crystal; symmetry; case; theory; remark; result; measured
hexagonal MoP; -; +2.4% shear deformation between [11-20] and [0001]; HSE06; -; calculated VBM–CBM gap 0.00 eV; unstrained MoP (P-6m2): band gap 0 eV (a metal, no gap)
Ge3SeTe2; Pmmn; -; MACE-MPA-0 (machine-learned potential); -; cell volume per atom 25.9 A^3/atom; -
InAlSe3; Cmc21; -; HLE17; -; calculated VBM–CBM gap 1.62 eV; -
PuF3 (plutonium fluoride); P63/m; -; PBEsol; -; largest local magnetic moment (spin contribution) 4.976 μ_B; -
Pt3Al; Pm-3m; -2% biaxial strain in the (111) plane; PET-MAD-S 1.6 (machine-learned potential); -; cell volume per atom 14.4 A^3/atom; -
SrRuAs (strontium ruthenium arsenide); P4/nmm; -; r2SCAN+D3(BJ); -; "single-crystal elastic constant C33 29.66 GPa; single-crystal elastic constant C44 18.96 GPa; Voigt-Reuss-Hill Poisson ratio ν_VRH 0.189; longitudinal sound speed in the polycrystalline material 3.631 km s⁻¹; transverse wave speed c_T in a polycrystalline solid 2.248 km s⁻¹; Debye temperature derived from elastic moduli 252.6 K"; -
Ni2HfSi; Pmma; -; MACE-MPA-0 (machine-learned potential); -; K_0 174 GPa; -
Sn2GaAlSr2H2; P3m1; -; r²SCAN; -; direction-averaged hole mass m_h (harmonic mean) 0.134 m₀; -
Mn-Fe-Pt-Ni compound MnFe3PtNi3; Cm; -; MACE-MPA-0 (machine-learned potential); not the ground state; K_0 173 GPa; -
Cd2GeSiAs4; I-42m; lattice fixed to that of Cd2SnSiAs4; HSE06; -; calculated VBM–CBM gap 0.00 eV; -
NbVBr6 (niobium vanadium bromide); Fm-3m; P = 2 GPa; PBEsol; -; magnetization M 0.23 μ_B/atom; -
Nb-Sn compound Nb10Sn7; P-31m; -; PET-OMat-S (machine-learned potential); -; cell volume per atom 19.9 A^3/atom; -